Computed values

[LAK] rutile manganese difluoride: theoretical widest band gap in the vicinity of the Fermi level = 2.974 eV, theoretical gap between the highest occupied and lowest unoccupied levels = 2.974 eV [experiment: band gap = 9.0 eV (rutile)]
[DFT-LDA] MoReS4 (Pm), sheet, 1 layer (remark: doubtful: it includes the strain energy of another functional's geometry): E_f = -0.73 eV/atom
[r²SCAN0] monoclinic ordered Ga₀.₈Al₀.₂As (Cm): theoretical widest band gap in the vicinity of the Fermi level = 2.502 eV, theoretical gap between the highest occupied and lowest unoccupied levels = 2.502 eV [experiment: Ga0.8Al0.2As (alloy, F-43m): band gap = 1.7 eV (film, host layers of quantum well solar cell)]
[PBE0@PBE] vacancy-ordered double perovskite Rb2SnBr6 (Fm-3m), (111) surface, 12.3 Å film: ionization potential = 7.59 eV
[GGA-PBE] trigonal SrMg₂Bi₂(112̄0) surface (P3̄m1), 7.3 Å thick film: specific surface energy = 0.52 J m-2
[r²SCAN] rutile HfO2 (P42/mnm): E_f = -3.76 eV/atom [experiment: HfO2 (P21/c): formation enthalpy = -1145 kJ/mol (298 K, Barin thermochemical tables)]
[r²SCAN] hexagonal Y₄Sb₂S₃ (P6̄m2) (remark: doubtful: differences from other cells or methods may come from unequal k-meshes, smearings or other settings): C44 = 37.37 GPa, Poisson's ratio (Voigt–Reuss–Hill average) = 0.276, vL (polycrystal) = 4.868 km/s, aggregate shear-wave velocity VS = 2.710 km/s, Debye characteristic temperature from elastic data = 297.2 K
[GGA-PBE] trigonal SnSi₂Ge₃ (P3m1): E_f = 0.08 eV/atom
[MACE-MPA-0 (machine-learned potential)] monoclinic HfVSe₄ (C2/m), two-dimensional crystal, layer count 1 (remark: doubtful: it includes the strain energy of another functional's geometry): E_f = -0.97 eV/atom
[MACE-MPA-0 (machine-learned potential)] monoclinic ordered GaSe₀.₆₂₅S₀.₃₇₅ (Cm), neutral missing Se atom (v_{Se}) (site 1 of 5), relative to the pure elements, supercell of 32 atoms (remark: doubtful: it includes the strain energy of another functional's geometry): defect formation energy = 2.56 eV
[DFT-LDA] orthorhombic CuAl₄(001) surface (Immm), 14.0 Å thick film: DOS within ~0.2 eV of EF = 0.429 states/eV per atom
[GGA-PBEsol] monoclinic ordered Mg₀.₅Zn₀.₅GeO₃ (C2/c): CBM effective mass = 0.31 m₀
[GGA-PBEsol] zincblende Si₀.₅Ge₀.₅: D_calc = 3.933 g/cm3, average distance from each atom to its closest neighbor = 2.399 Å, average distance between Si and its 4 nearest neighbours = 2.399 Å, average distance between Ge and its 4 nearest neighbours = 2.399 Å
[PBE0@PBE] 1T-hafnium disulphide (P3̄m1), two-dimensional crystal, 3 layers thick: E_vac − E_CBM = 4.54 eV
[GGA-PBE] rhombohedral CoNiC₂O₆ (R3̄): theoretical widest band gap in the vicinity of the Fermi level = 0.518 eV
[GGA-PBE] eulytine (bismuth orthosilicate), neutral missing Bi atom (v_{Bi}), 38 atoms/cell (remark: doubtful): total spin magnetic moment of the cell = 0.014 μ_B, maximum local spin moment = 0.001 μ_B